DFT results

When Mg4Ag4Ga3 intermetallic (space group C2/m) is calculated with r2SCAN, the volume is 18 Å³ per atom.

We ran r2SCAN on NaPO3 (sodium metaphosphate) (space group P-1) and found that its volume is 13 Å³ per atom. Measurements on NaPO3 (P21/c) find a volume of 13.12 Å³/atom (diffraction).

When Sc6Au5Zn intermetallic (space group Cmmm) is calculated with r2SCAN, the volume is 19 Å³ per atom.

When the calcium cerium phosphide CaCe3P4 (space group Cmmm) is calculated with r2SCAN, the volume is 25 Å³ per atom.

We ran r2SCAN on ordered Cs0.5Li0.5NH2SO3 (space group P-1) and found that its volume is 13 Å³ per atom. Experiment gives Cs0.5Li0.5NH2SO3 (P-1) a volume of 12.56 Å³/atom (diffraction).

When MgGa3Sn intermetallic (space group Pmmn) is calculated with r2SCAN, the volume is 21 Å³ per atom.

We ran r2SCAN on RbBiCu2F8 (space group I422) and found that its volume is 15 Å³ per atom.

We ran r2SCAN on Mg2Pt intermetallic (space group I4/mcm) and found that its volume is 19 Å³ per atom.

When the potassium tantalum hydride K2TaH7 (space group C2/c) is calculated with r2SCAN, the volume is 11 Å³ per atom.

When the calcium titanium antimonide CaTiSb2 (space group R-3m) is calculated with r²SCAN+rVV10, the volume is 26 Å³ per atom.

We ran r²SCAN+U+rVV10 on the rubidium sodium copper bromide RbNaCuBr4 (space group P-1) and found that its volume is 31 Å³ per atom.

When B2InO6Pa (space group C2/c) is calculated with r2SCAN, the volume is 14 Å³ per atom.